With DFT-PBEsol, we obtain for F6HgSn (R-3) (remark: doubtful) a unit-cell edge length a of 5.398 angstrom.
Calculations on KO4TaTl2 (Cm) (-1.5% equibiaxial strain in (001)) with DFT (r2SCAN) yield a unit-cell edge length a of 10.37 angstrom, a lattice parameter b of 6.265 angstrom, a length of lattice vector c of 5.989 angstrom, a mass per unit volume of 6.916 g/cm³, an average nearest-neighbor distance of 2.098 angstrom and a shortest K–neighbor distance in the first coordination shell of 2.614 angstrom.
Calculations on NaAlSnSe4 (I-4) with DFT (r2SCAN) yield a unit-cell edge length a of 6.569 angstrom, a length of lattice vector c of 9.615 angstrom, a mass per unit volume of 3.879 g/cm³, an average nearest-neighbor distance of 2.490 angstrom and an average nearest-neighbor distance around Se (CN = 2) of 2.469 angstrom.
With DFT (r2SCAN), we obtain for Nb4AsP3 (C2) (-0.75% biaxial strain in the (001) plane) a unit-cell edge length a of 4.731 angstrom, a lattice parameter b of 11.44 angstrom, a length of lattice vector c of 4.782 angstrom, a mass per unit volume of 6.923 g/cm³, an average nearest-neighbor distance of 2.533 angstrom and a shortest P–neighbor distance in the first coordination shell of 2.521 angstrom.
Calculations on CLaS (C2/m) with DFT (r2SCAN) yield a unit-cell edge length a of 8.628 angstrom, a lattice parameter b of 4.459 angstrom, a length of lattice vector c of 7.008 angstrom, a mass per unit volume of 4.508 g/cm³, an average nearest-neighbor distance of 2.287 angstrom and an average nearest-neighbor distance around S (CN = 4) of 2.857 angstrom.
With DFT (r2SCAN), we obtain for AuCu3 (I4/mmm) a unit-cell edge length a of 3.738 angstrom, a length of lattice vector c of 7.465 angstrom, a mass per unit volume of 12.34 g/cm³ and an average nearest-neighbor distance of 2.641 angstrom.
With hybrid DFT (HSE06), we obtain for KLa2NbO6 (C2/m) (-2% equibiaxial strain in (001)) a unit-cell edge length a of 12.49 angstrom, a lattice parameter b of 5.664 angstrom, a length of lattice vector c of 9.045 angstrom, a mass per unit volume of 5.455 g/cm³, an average nearest-neighbor distance of 2.112 angstrom and a shortest K–neighbor distance in the first coordination shell of 2.580 angstrom.
With DFT (r2SCAN), we obtain for Cs4AuCuAs2 (C2/m) (at 8 GPa) a unit-cell edge length a of 7.410 angstrom, a lattice parameter b of 10.39 angstrom, a length of lattice vector c of 5.844 angstrom, a mass per unit volume of 6.954 g/cm³, an average nearest-neighbor distance of 2.889 angstrom and a shortest Cs–neighbor distance in the first coordination shell of 3.450 angstrom.
With DFT (r2SCAN), we obtain for FeIn (Cmmm) a unit-cell edge length a of 5.296 angstrom, a lattice parameter b of 9.192 angstrom, a length of lattice vector c of 4.582 angstrom, a mass per unit volume of 7.623 g/cm³, an average nearest-neighbor distance of 2.684 angstrom and an average nearest-neighbor distance around In (CN = 6) of 2.720 angstrom.
Calculations on AlPd3 (R-3m) with DFT (r2SCAN) yield a unit-cell edge length a of 5.476 angstrom, a length of lattice vector c of 6.705 angstrom, a mass per unit volume of 9.908 g/cm³, an average nearest-neighbor distance of 2.737 angstrom and an average nearest-neighbor distance around Al (CN = 12) of 2.738 angstrom.
With DFT (r2SCAN), we obtain for BaGe6Pt2Sr (Amm2) (-1.5% [001] uniaxial strain) a unit-cell edge length a of 6.457 angstrom, a lattice parameter b of 6.502 angstrom, a length of lattice vector c of 10.01 angstrom, a mass per unit volume of 8.301 g/cm³, an average nearest-neighbor distance of 2.678 angstrom and a shortest Ge–neighbor distance in the first coordination shell of 2.491 angstrom.
With DFT (r2SCAN), we obtain for Hf2N4TaZr (Pmm2) a unit-cell edge length a of 3.099 angstrom, a lattice parameter b of 5.480 angstrom, a length of lattice vector c of 5.380 angstrom, a mass per unit volume of 12.45 g/cm³ and an average nearest-neighbor distance of 2.240 angstrom.
Calculations on Cd2Hg2Se5Zn (Cm) with DFT (r2SCAN) yield a unit-cell edge length a of 14.19 angstrom, a lattice parameter b of 4.272 angstrom, a length of lattice vector c of 10.50 angstrom, a mass per unit volume of 6.498 g/cm³, an average nearest-neighbor distance of 2.580 angstrom and a conventional unit-cell parameter β of 119.2 deg.
With DFT (r2SCAN), we obtain for chalcopyrite GeMgP2 a unit-cell edge length a of 5.757 angstrom, a length of lattice vector c of 10.62 angstrom, a mass per unit volume of 3.000 g/cm³, an average nearest-neighbor distance of 2.382 angstrom and an average nearest-neighbor distance around Ge (CN = 4) of 2.331 angstrom. Experimentally, GeMgP2 (sphalerite, F-43m) has a density of 2.92 g/cm³ (298 K, X-ray).
Calculations on chalcopyrite CdSb2Sn with DFT (r2SCAN) yield a unit-cell edge length a of 6.565 angstrom, a length of lattice vector c of 12.99 angstrom, a mass per unit volume of 5.632 g/cm³ and an average nearest-neighbor distance of 2.830 angstrom.
With hybrid DFT (HSE06), we obtain for lonsdaleite Si a unit-cell edge length a of 3.831 angstrom, a length of lattice vector c of 6.329 angstrom, a mass per unit volume of 2.319 g/cm³, an average nearest-neighbor distance of 2.351 angstrom, a shortest Si–neighbor distance in the first coordination shell of 2.351 angstrom and a maximum first-shell bond length around silicon of 2.369 angstrom. As measured, it has a = 3.8, c = 6.28 Å (δ, hP4, metastable, decompressed from β-Si). As measured, Si (phase not stated) has a density of 2.33 g/cm³ (p+ diffused layer).
Calculations on NiSiZr (P-62m) with DFT (r2SCAN) yield a unit-cell edge length a of 6.362 angstrom, a length of lattice vector c of 3.819 angstrom, a mass per unit volume of 6.622 g/cm³ and an average nearest-neighbor distance of 2.526 angstrom.
With DFT-PBEsol, we obtain for Au3Pt (C2/m) a unit-cell edge length a of 4.925 angstrom, a lattice parameter b of 2.844 angstrom, a length of lattice vector c of 9.529 angstrom, a mass per unit volume of 19.85 g/cm³, an average nearest-neighbor distance of 2.833 angstrom and an average nearest-neighbor distance around Pt (CN = 12) of 2.838 angstrom.
Calculations on ZrTiSnSe6 (P3m1) (+1.5% uniaxial strain along [0001]) with HSE06+D3 yield a unit-cell edge length a of 3.715 angstrom, a length of lattice vector c of 19.09 angstrom, a mass per unit volume of 5.326 g/cm³, an average nearest-neighbor distance of 2.643 angstrom, a shortest Se–neighbor distance in the first coordination shell of 2.583 angstrom and a maximum first-shell bond length around selenium of 2.674 angstrom.
With DFT (r2SCAN), we obtain for MoV2 (I41/amd) a unit-cell edge length a of 4.933 angstrom, a length of lattice vector c of 6.978 angstrom, a mass per unit volume of 7.739 g/cm³, an average nearest-neighbor distance of 2.608 angstrom and an average nearest-neighbor distance around Mo (CN = 16) of 2.925 angstrom.
With DFT (r2SCAN), we obtain for V2MoO8 (Cmm2) (-1% uniaxial strain along [100]) a unit-cell edge length a of 3.605 angstrom, a lattice parameter b of 19.20 angstrom, a mass per unit volume of 3.743 g/cm³, an average nearest-neighbor distance of 1.716 angstrom, a shortest Mo–neighbor distance in the first coordination shell of 1.689 angstrom and a maximum first-shell bond length around molybdenum of 1.902 angstrom. As measured, V2MoO8 (Cmm2) has a = 3.62, b = 19.4, c = 4.13 Å (diffraction, on the paper's own axes).
With DFT (r2SCAN), we obtain for Mo5Sc (C2/m) (+1.5% equibiaxial strain in (001)) a unit-cell edge length a of 10.31 angstrom, a lattice parameter b of 3.226 angstrom, a length of lattice vector c of 6.325 angstrom, a mass per unit volume of 8.776 g/cm³, an average nearest-neighbor distance of 2.717 angstrom and a shortest Mo–neighbor distance in the first coordination shell of 2.623 angstrom.
With DFT (r2SCAN), we obtain for P4SbY5 (Immm) a unit-cell edge length a of 4.070 angstrom, a lattice parameter b of 5.818 angstrom, a length of lattice vector c of 20.52 angstrom, a mass per unit volume of 4.716 g/cm³, an average nearest-neighbor distance of 2.843 angstrom and a shortest P–neighbor distance in the first coordination shell of 2.803 angstrom.
Calculations on monoclinic Y2O3 (C2/m) (+1.5% uniaxial strain along [100]) with hybrid DFT (HSE06) yield a unit-cell edge length a of 14.14 angstrom, a lattice parameter b of 3.461 angstrom, a length of lattice vector c of 8.576 angstrom, a mass per unit volume of 5.451 g/cm³, an average nearest-neighbor distance of 2.232 angstrom and a shortest Y–neighbor distance in the first coordination shell of 2.193 angstrom. In the lab, Y2O3 (C2/m) shows a = 13.892, b = 3.494, c = 8.614 Å (synchrotron powder XRD, on the paper's own axes). In the lab, unstrained Y2O3 (monoclinic, C2/m) shows a density of 5.43 g/cm³.